CsCl-type MnHg (Pm-3m): calculated and measured properties

Band gap: calculated: r2SCAN+rVV10 0.00 eV; rSCAN 0.00 eV; LDA 0.00 eV; PBEsol+SOC 0.00 eV; LDA (VWN) 0.00 eV; BLYP 0.00 eV; revPBE 0.00 eV; r²SCAN 0.00 eV; PW91 0.00 eV; RPBE 0.00 eV; SCAN 0.00 eV; PBE 0.00 eV; AM05+SOC 0.00 eV; PBEsol 0.00 eV | experiment: 0 eV (metallic, no gap)
Volume: calculated: LDA 15.92 Å³/atom; PBEsol 16.9 Å³/atom; revTPSS 17.1 Å³/atom; r²SCAN 18.25 Å³/atom; AM05 16.16 Å³/atom; PBE 18.12 Å³/atom; RPBE 18.46 Å³/atom; SevenNet-0 (machine-learned potential) 18.54 Å³/atom; MACE-MPA-0 (machine-learned potential) 18.29 Å³/atom; PET-OMat-S (machine-learned potential) 18.48 Å³/atom | experiment: 18.38 Å³/atom (diffraction); 18.21 Å³/atom (diffraction)
Lattice constant a: calculated: PBEsol 3.236 Å; PBE 3.309 Å | experiment: 3.325 Å (diffraction)